| Crystal | Space group | System | Theory | Remark | Conduction band minimum below the vacuum level [eV] | measured |
|---|---|---|---|---|---|---|
| Cd2SSe | R3m | (11-20) surface, 4.2 Å film | DFT (PBE) | - | 3.6 | - |
| InGa2As3 | Imm2 | (100) surface, 8.1 Å film | rSCAN | - | 4.0 | - |
| NaBiSe2 | Fd-3m | (001) surface, 9.1 Å film | DFT-LDA | - | 3.8 | - |
| (001) monoclinic ordered Ge0.8Si0.2 surface | C2/m | H-terminated 16.5 Å slab | DFT-LDA | - | 3.9 | - |
| (001) orthorhombic HfO2 surface | Pbca | slab thickness = 15.1 Å | DFT (PBEsol) | - | 3.8 | HfO2 (phase not stated): electron affinity 2.7 eV |
| (100) alpha-WO3 surface | P4/ncc | slab thickness = 7.9 Å | DFT (PBEsol) | - | 6.7 | WO3 (P21/c): electron affinity 6.4 eV |
| ordered Mg0.2Zn0.8S | - | film, in (11-20) orientation,, approximately 8 Å thick, indexed in the ordered unit cell, with O on the outermost S sites | revPBE | - | 3.6 | - |
| ordered Zr0.5Ti0.5O2 | - | film, in (100) orientation,, film thickness ~10 Å | r2SCAN meta-GGA | - | 3.9 | - |
| (010) monoclinic Si2GeC surface | Cm | slab thickness = 6.9 Å | optB88-vdW | - | 4.3 | - |
| (111) Ge surface | - | H-terminated 13.1 Å slab | DFT (PBEsol) | - | 4.1 | - |
| rhombohedral ordered In0.5Ga0.5S | R3m | 2D slab, number of layers: 4 | PBE+D3(BJ) | doubtful | 5.3 | - |
| SnGeSe4 | P2/m | sheet, 1 layer | PBE+D3(BJ) | - | 5.5 | - |
| SnSeS | - | film, in (110) orientation,, parent-cubic {100} orientation, thickness of about 8 Å, with replacement of the outermost sulfur by tellurium | DFT (PBEsol) | - | 5.0 | - |
| orthorhombic tridymite (SiO2) | C222_1 | (110) facet, slab thickness = 4.4 Å | PBE+D3(BJ) | - | 3.0 | SiO2 (amorphous): electron affinity 0.9 eV (300 K, approximate) |
| SnGe2C3 | Imm2 | (010) surface, 5.0 Å film, hydrogen-capped | DFT (PBEsol) | - | 1.9 | - |
| Pt3Se2S4 | - | 2D slab | r2SCAN meta-GGA | - | 4.5 | - |
| (10-10) wurtzite AlAs surface | - | slab thickness = 13.8 Å | RPBE | - | 3.7 | AlAs (F-43m): electron affinity 3.5 eV (300 K) |
| BiSbGa2Te6 | Pm | sheet, 1 layer | HSE06@PBE | doubtful | 4.4 | - |
| CsRbLu2Se4 | C2/m | (010) surface, 8.4 Å film | DFT (PBE) | - | 2.2 | - |
| (10-10) ZnO surface | - | slab thickness = 11.4 Å | DFT (PBE) | - | 4.9 | electron affinity 4.6 eV ((10-10) face) |
| Y2ScAlO6 | - | film, in (11-20) orientation,, film thickness ~8 Å | DFT (PBEsol) | - | 2.4 | - |
| (110) chalcopyrite MgSiN2 surface | - | slab thickness = 4.9 Å | DFT (PBEsol) | - | 3.0 | - |
| (11-20) hexagonal diamond Si surface | P6_3/mmc | H-terminated 15.3 Å slab | DFT (PBE) | - | 3.6 | - |
| monoclinic Bi2Sb2SeTe5 | Pm | 2D slab, number of layers: 2 | vdW-DF-cx | doubtful | 4.6 | - |
| Sc5AlN6 | C2/m | (100) surface, 14.2 Å film | DFT (PBE) | - | 3.0 | - |
| (11-20) rhombohedral ordered In0.2Al0.8Sb surface | R3m | slab thickness = 4.4 Å | DFT (PBEsol) | - | 3.8 | - |
| (100) orthorhombic Ga2AlAs3 surface | Imm2 | slab thickness = 10.2 Å | PBEsol+D3(BJ) | - | 4.2 | - |
| 2H-WTe2 | - | 2D slab, thickness 1 layer | r2SCAN+rVV10 | - | 3.7 | - |
| orthorhombic H3OF | Pnma | 2D slab, number of layers: 2 | HSE06@PBE | - | 1.5 | - |
| orthorhombic Sb2Se3 | Pnma | 2D slab, number of layers: 2 | PBEsol+D3(BJ) | - | 4.3 | Sb2Se3 (Pnma): electron affinity 4.15 eV |
| monoclinic MoSeS | C2/m | 2D slab, number of layers: 2 | r2SCAN+rVV10 | - | 4.1 | - |
| (11-20) rhombohedral PbSnSTe surface | R3m | slab thickness = 6.5 Å | DFT (PBEsol) | - | 4.1 | - |